LAK gives Sn3Si5GeC3 in Cm, #8 (remark: doubtful: it includes the strain energy of another functional's geometry) a mixing energy relative to SnGe2C and SnSi2C in the R3m structure of 21.19 meV per atom. DFT-HSE06 gives TiScB4 in P6/mmm, #191 a DOS within ~0.2 eV of EF of 0.203 states/eV per atom. DFT-HSE06 gives yttrium niobate in I41/amd, #141 (+3% shear strain between [100] and [001]) a calculated Eg^dir of 5.647 eV. Experiment gives unstrained YNbO4 (monoclinic fergusonite, C2/c) a band gap of 4.56 eV (powder, 300 K, diffuse reflectance). r2SCAN+D3(BJ) predicts that SnGaAgO4 in I-4, #82 (remark: without LO-TO splitting) has a highest optical phonon frequency at Γ of 775 cm-1. WC gives AuAs in I4/mmm, #139 a DOS within ~0.2 eV of EF of 0.348 states/eV per atom and a mean Fermi velocity ⟨vF⟩ of 10.55 10⁵ m/s. DFT-PBEsol gives SnPb2MgSe3S in Pm, #6 a Hill-averaged shear modulus GH of 27.15 GPa, an isotropic Young's modulus in the Voigt–Reuss–Hill (VRH) scheme of 69.23 GPa, a maximum zone-centre phonon frequency ω_max of the modelled cell of 202.7 cm-1, a mixing energy relative to MgPb2SnS4 and MgPb2SnSe4 in the P2/m structure of 5.73 meV per atom, a Poisson's ratio (Hill) of 0.275 and a longitudinal sound velocity vl (polycrystalline) of 3.594 km s⁻¹. DFT (LDA) predicts that Heusler Co2FeGe in Fm-3m, #225 has a DOS within ~0.2 eV of EF of 1.491 states/eV per atom, a mean Fermi velocity ⟨vF⟩ of 1.836 10⁵ m/s, a spin polarization near EF of -71.62 % and a largest local magnetic moment (spin contribution) of 2.549 Bohr magnetons. DFT-HSE06 gives W3Ta2CN4 in P-6m2, #187 (on the lattice of Ta2Nb3CN4) a calculated band gap Eg of 0.0 eV. DFT-PBEsol predicts that Hf4CN3 in Pmmm, #47 has a volume per atom of 12 Å^3/atom. DFT-r2SCAN predicts that Lu2Ba2O5 in P4/mmm, #123 (remark: without LO-TO splitting) has a highest optical phonon frequency at Γ of 724 cm-1. r2SCAN+D3(BJ)-ATM gives α-lithia (+2.4% biaxial strain in the (110) plane) a lowest q = 0 optical phonon frequency ν_opt (minus sign if imaginary) of 412.7 cm-1, a direction-averaged optical dielectric constant of 2.741 and a long-wavelength refractive index n∞ averaged over polarisation directions of 1.655. As measured, unstrained Li2O (Fm-3m) has an electronic permittivity of 2.68 (infrared reflectivity). As measured, unstrained Li2O (antifluorite (C1), Fm-3m) has a refractive index of 1.644 (at 589 nm). DFT (LDA) predicts that CaMgO2 in Pmmn, #59 has a volume per atom of 11 Å^3/atom.